- rock-salt scandium arsenide, (100) facet: PBEsol work function 4.39 eV
- Pd₃Se (Cmcm): r2SCAN net magnetic moment 0.00 μB/atom
- FeCo₃B₄ (Pm), (012) facet: RPBE adsorption energy of O by RPBE -0.477 eV
- LaMgB₃O₇ (Cmme): r2SCAN density 4.66 g/cm³, energy above competing phases 1 meV/atom, cohesive energy 6.69 eV/atom
- Y2AlTe (Cmcm), (010) surface: r2SCAN work function 3.57 eV
- Y3BiS6 (P21/m), (20-1) surface: r2SCAN+rVV10 surface energy 0.65 J/m2
- Lu2MgNi9 (R3m): r2SCAN bulk modulus 156 GPa
- Ca3SiO5 (P63mc): r2SCAN net magnetic moment 0.00 μB/atom
- LiPdPb4 (I4/mcm): r2SCAN+rVV10 volume 24.3 Å³/atom
- CaLa₂S₂F₄ (I4/mmm), (001) facet: r2SCAN ionization energy 6.64 eV
- MgInF₅ (C2/c): r2SCAN calculated band gap 5.48 eV
- ZrTi₄N (C2/c), Y as a dilute alloying solute: r2SCAN heat of solution of Y 0.75 eV, heat of solution of Y at saturation 0.75 eV, change of volume by one atom of Y 4.9 Å³
- SrNi3 (R-3m): r2SCAN shear modulus 39 GPa, Young's modulus 104 GPa
- ThNiAl (P-62m): r2SCAN net magnetic moment 0.00 μB/atom
- Mg₄Ag₅Cd (P4/mmm): r2SCAN shear modulus 28 GPa, Young's modulus 75 GPa
- Nb₅In₂ (I4/mmm): r2SCAN+rVV10 volume 18.9 Å³/atom
- α-iron orthosilicate: r2SCAN volume 10.8 Å³/atom; vs experiment: volume 10.91 Å³/atom (77 K, diffraction)
- Zr2Rh5ZnB2 (P4/mbm): r2SCAN share of the equilibrium shape on {001} 0.2 %
- Y₂NiGa (P2₁/m): r2SCAN, for its lowest face surface energy 0.90 J/m², work function 2.84 eV
- Y2MoO6 (C2/c): r2SCAN (remark: without LO-TO splitting) highest zone-center phonon frequency 874 cm-1
- Cu₂SiO₃ (Cmc2₁): HSE06 net magnetic moment 0.00 μB/atom
- Sc₃Se₃S (I4₁32), (100) facet: r2SCAN adsorption energy of whole NH3 in r2SCAN -1.11 eV
- perovskite NdVO₃: r2SCAN (remark: without LO-TO splitting) highest zone-center phonon frequency 632 cm-1
- KZnSb (P6₃/mmc): HSE06 calculated least direct gap 1.42 eV, calculated band gap with spin-orbit coupling 1.21 eV
- MgAg₃Al (P2₁/c): RPBE adsorption energy of H by RPBE 0.23 eV
- CsSnSe3 (P-1): r2SCAN+rVV10 formation energy -0.82 eV/atom
- SrIBr (Pnma), (011) surface: r2SCAN+rVV10 surface energy 0.36 J/m2
- Ba₂ZnGa (P2₁/m), Nᵢ defect: r2SCAN binding energy of one added N atom 0.90 eV, volume that one added N atom takes up 10.7 Å³, change of the cell's net moment with one N atom added -5.05 μB
- Ba₃AgN (P6₃/mmc): r2SCAN formation energy -0.40 eV/atom
- CuGaTe2 (P-4m2): r2SCAN bulk modulus 55 GPa; vs experiment: CuGaTe2 (I-42d): bulk modulus 51.5 GPa (from speeds of sound)
- PrNiSi2 (Cmcm), (111) surface, no spin: r2SCAN surface energy 1.43 J/m2
- SmMo6Se4S4 (P1): r2SCAN volume 20.3 Å³/atom